Formula; Space group; Case; measured; Theory; Remark; Result
OsS2I12; C2/m; -; -; LDA; doubtful: it includes the strain energy of another functional's geometry; formation energy -0.30 eV atom⁻¹
Zn2InSb2; Fmm2; -; -; sX-LDA; -; theoretical bandgap energy 0.00 eV
Ag3Cu3Pt; Cmcm; -0.5% biaxial strain in the (100) plane; -; r2SCAN; -; "longest Cu bond length in the first coordination shell 3.063 Å; strain along the (100) plane normal 0.584 %"
Sr2PdAg; P21/m; -; -; r2SCAN; -; minimum nearest-neighbour distance for Pd 2.838 Å
Cd6Ni; R-3; -; -; r2SCAN; -; cell volume per atom 19.1 A^3/atom
MnCuZn6; Fm-3m; -; -; vdW-DF-C09; not the ground state; "mean density of states in a window of roughly ±0.2 eV centred on EF 0.430 states/eV per atom; spin polarization near EF -5.56 %; largest on-site spin moment 2.421 Bohr magnetons"
HfPd6Sn; P4/mmm; -; -; PBEsol+SOC; -; mean density of states in a window of roughly ±0.2 eV centred on EF 0.185 states/eV per atom
NaLuRhSb; P4_222; -; -; r2SCAN; -; cell volume per atom 20.9 A^3/atom
NpCr2Ge2; I4/mmm; -; -; r2SCAN+SOC; -; "mean density of states in a window of roughly ±0.2 eV centred on EF 0.471 states/eV per atom; largest on-site spin moment 3.502 Bohr magnetons; maximum on-site orbital magnetic moment (absolute value) 2.384 Bohr magnetons"
TiRhCoGe; R3m; -1.6% biaxial strain in the (0001) plane; -; PBEsol; -; cell volume per atom 12.9 A^3/atom
NbSn3SSe7; P3m1; -; -; rVV10; -; lowest zone-center optical phonon frequency (negative if imaginary) 16.49 cm^-1
Sb6S2Se2Te5; C2/m; -; -; HSE06+D3(BJ); -; theoretical direct band gap 0.657 eV
Ti4IrNi3; R-3m; +1.6% biaxial strain in the (0001) plane; -; WC; -; mean density of states in a window of roughly ±0.2 eV centred on EF 1.300 states/eV per atom
MgNbRh2; Fm-3m; -; -; TPSS; -; "mean density of states in a window of roughly ±0.2 eV centred on EF 0.817 states/eV per atom; Fermi velocity averaged over the Fermi surface 2.752 10⁵ m/s"
ordered MgS0.25Se0.75; Pmn2_1; -; -; r2SCAN; -; formation energy -1.52 eV atom⁻¹
HfIn2F8; C2/m; -; -; PET-MAD-S 1.6 (machine-learned potential); -; cell volume per atom 17.1 A^3/atom
Au2SnSb; Imma; -; -; MS-PBEl; doubtful: it includes the strain energy of another functional's geometry; energy relative to the ordered R-3m structure 1.740 meV/atom
Ca3GeO5; P-43m; -; -; PBEsol; -; electron band mass 0.42 mₑ
Ge3Sn8C; P3m1; -1.5% biaxial strain in the (0001) plane; -; GFN1-xTB (tight binding); -; cell volume per atom 26.8 A^3/atom
Sr2CdO2I2; C2/m; -; -; PBEsol; -; cell volume per atom 25.2 A^3/atom
RuGe; P6/mmm; -; -; PET-OMat-S (machine-learned potential); -; "G_VRH 65.69 GPa; modulus of elasticity (Hill average) 174.4 GPa; c11 267.7 GPa; c12 201.2 GPa; c13 59.74 GPa; c33 343.8 GPa"
CClN; I4mm; -; CClN (Pmmn): volume = 21.63 Å³/atom (diffraction); HSE06+D3; -; cell volume per atom 24.7 A^3/atom
Pb4SnS3Se2; I4/mmm; -; -; N12; -; cell volume per atom 26.9 A^3/atom
FeCo3Al4; P4/mmm; -; -; WC; -; magnetization M 0.03 μB per atom
Fe2WCSn; P4/mmm; -1% biaxial strain in the (001) plane; -; BLYP; -; magnetization M 0.70 μB per atom
ordered CdSn2Se2.5Te0.5; P3m1; -; -; PET-OMAD-S (machine-learned potential); -; "G_VRH 20.39 GPa; modulus of elasticity (Hill average) 54.37 GPa; c11 81.17 GPa; c12 40.81 GPa; c13 43.29 GPa; c33 71.96 GPa"
FePtPd3Ir3; Pmm2; spins up-up-down; -; PBEsol+SOC; -; "mean density of states in a window of roughly ±0.4 eV centred on EF 1.129 states/eV per atom; largest on-site spin moment 2.851 Bohr magnetons; maximum on-site orbital magnetic moment (absolute value) 0.109 Bohr magnetons; energy relative to the FM-initialized state -28.89 meV per Fe atom"
Sn2WMoSe8; P3m1; +4.5% shear strain between [0001] and [1-100]; -; HSE06; -; theoretical bandgap energy 0.00 eV
NaH6PO6; P212121; at 2.5 GPa; "NaH6PO6 (P212121) at ambient pressure: density = 1.91 g/cm³ (given as specific gravity); NaH6PO6 (P212121): a = 6.606, b = 7.275, c = 11.384 Å (diffraction, on the paper's own axes)"; r2SCAN; -; "a-axis lattice constant 6.163 Å; lattice parameter b 7.015 Å; crystallographic density Dx 2.130 g cm⁻³; average nearest-neighbor distance 1.192 Å; minimum first-shell coordination distance d_min of Na 2.274 Å; longest Na bond length in the first coordination shell 2.384 Å"
Cd2ZnSb2; P3m1; -; -; PET-MAD-S 1.6 (machine-learned potential); -; bulk elastic modulus 46 GPa
MgZrRhIn; F-43m; -; -; LDA; -; lowest zone-center optical phonon frequency (negative if imaginary) 156.6 cm^-1
Ni3B2; Immm; -1% uniaxial strain along [001]; -; PBEsol; -; cell volume per atom 8.3 A^3/atom